Computed values

- cubic Rh (Fm-3m): DFT-PBE average volume per atom 14.1 Å^3/atom [expt.: volume 13.75 Å³/atom (diffraction)]
- CoPtNi2 (P4mm): MACE-MPA-0 (machine-learned potential) average volume per atom 12.3 Å^3/atom
- monoclinic lanthanum yttrium fluoride LaYF6 (P2/m): SCAN average volume per atom 16.0 Å^3/atom
- GaB3P4 (Amm2), Ima2 order: PET-OMat-S (machine-learned potential) average volume per atom 13.9 Å^3/atom
- tetragonal tin magnesium oxide Sn2MgO3 (P4/nmm): rev-vdW-DF2 average volume per atom 17.6 Å^3/atom
- tetragonal zirconium sulfide ZrS2 (P4_2/nmc): DFT-PBE average volume per atom 20.8 Å^3/atom
- LuAlS3 (C2/m): MACE-MPA-0 (machine-learned potential) average volume per atom 21.0 Å^3/atom
- cubic K2SeBr6 (Fm-3m), uniaxial strain ∥ [110]: +0.5%: DFT-PBE average volume per atom 34.0 Å^3/atom [expt.: unstrained K2SeBr6 (Fm-3m): volume 30.91 Å³/atom (diffraction)]